Computed values

Within HSE06@PBE, GeSi7 in Amm2 is found to have a calculated minimum direct energy gap of 1.198 eV. Within HSE06@PBE, cubic CsPbCl3 in Pm-3m is found to have a calculated minimum direct energy gap of 2.485 eV. RuPtP2F2 in P3m1 (at 1.5 GPa) was studied in r2SCAN+rVV10, where its calculated minimum direct energy gap equals 1.275 eV. Measurements on unstrained KO3Cl (P21/m) find a band gap of 8.0 eV (reflection and photoemission yield spectra). Within HSE06@PBE, KO3Cl in R3m (on the lattice of KO3Br) is found to have a calculated minimum direct energy gap of 6.891 eV. Within HSE06@PBE, K4SbTaO6 in P3 (-1.5% uniaxial strain along [0001]) is found to have a calculated minimum direct energy gap of 4.399 eV. Within PBE+D3(BJ), W2Mo2S7Se in P3m1 (+2% biaxial strain in the (0001) plane) is found to have a calculated minimum direct energy gap of 0.826 eV. Within HSE06, Tl2Al2SSe3 in P3m1 is found to have a calculated minimum direct energy gap of 1.357 eV. Within GLLB-SC, Au2O3 (gold oxide) in Fdd2 is found to have a calculated minimum direct energy gap of 2.195 eV. Li2O (lithium oxide) in Fm-3m (+3.6% biaxial strain in the (001) plane) was studied in GW (G0W0 from PBE), where its calculated minimum direct energy gap equals 6.993 eV. Within LDA, PbSnS2 (lead tin sulfide) in Pmc21 is found to have a calculated minimum direct energy gap of 0.903 eV. Within r2SCAN0, Al3As2Sb in Pm is found to have a calculated minimum direct energy gap of 2.575 eV. LaYO3 (lanthanum yttrium oxide) in P3m1 was studied in HSE03, where its calculated minimum direct energy gap equals 5.746 eV. Within PBE0@PBE, AlPS4 in I-4 is found to have a calculated minimum direct energy gap of 4.585 eV. GeSi3O8 in Cmmm was studied in r²SCAN, where its calculated minimum direct energy gap equals 4.694 eV. Within HSE06@PBE, HfSn3S7Se in P3m1 is found to have a calculated minimum direct energy gap of 2.013 eV. La5AlO9 (lanthanum aluminum oxide) in R3 was studied in HSE06, where its calculated minimum direct energy gap equals 5.512 eV. Ga2AlP3 (gallium aluminum phosphide) in Imm2 was studied in HSE06@PBE, where its calculated minimum direct energy gap equals 2.725 eV. Ga3As2Sb in Cm was studied in HSE06, where its calculated minimum direct energy gap equals 0.732 eV. thenardite (Na2SO4) was studied in B3LYP, where its calculated minimum direct energy gap equals 7.303 eV. When ZnO (wurtzite, P63mc) is measured, the band gap is 3.2 eV. Within HSE06@PBE, ZnO (zinc oxide) in P63mc is found to have a calculated minimum direct energy gap of 2.380 eV. SnWO5 (tin tungsten oxide) in I4mm was studied in PBE, where its calculated minimum direct energy gap equals 2.189 eV. As measured, ZnTe (F-43m) has a band gap of 2.25 eV (zinc blende). Within LDA, ZnTe in F-43m is found to have a calculated minimum direct energy gap of 1.274 eV. Within HSE06@PBE, Cs2Cd2Cl3I3 in P-4m2 is found to have a calculated minimum direct energy gap of 1.658 eV. GeSi2O6 in C222 (+1.6% uniaxial strain along [001], other dimensions held) was studied in PBEsol, where its calculated minimum direct energy gap equals 4.331 eV. ZrOTe in F-43m was studied in TASK, where its calculated minimum direct energy gap equals 1.607 eV. Within revTPSS, Sc3AlO6 (scandium aluminum oxide) in R3 is found to have a calculated minimum direct energy gap of 4.728 eV. A sheet of Sn4S3Se (+2.25% biaxial strain in its plane) was studied in HSE06@PBE, where its calculated minimum direct energy gap equals 1.607 eV. In the lab, MoO3 (orthorhombic alpha-MoO3, Pnma) shows a smallest direct gap of 3.2 eV (nanostructure, diffuse reflectance spectroscopy). alpha-MoO3 in Pnma was studied in LDA, where its calculated minimum direct energy gap equals 2.205 eV. ScAlO3 in I4/mcm was studied in MS2, where its calculated minimum direct energy gap equals 3.162 eV. LiAlO2 (lithium aluminum oxide) in P63/mmc was studied in HSE06@PBE, where its calculated minimum direct energy gap equals 5.438 eV. Within PBE0, InGaAlAs3 (indium gallium aluminum arsenide) in P3m1 (on the lattice of InGaAlSb3) (remark: doubtful: the run may have ended in a false, metastable or unconverged electronic or spin state) is found to have a calculated minimum direct energy gap of 0.654 eV. Within PBE, ScMg2TaO6 (scandium magnesium tantalum oxide) in Fm-3m is found to have a calculated minimum direct energy gap of 1.056 eV.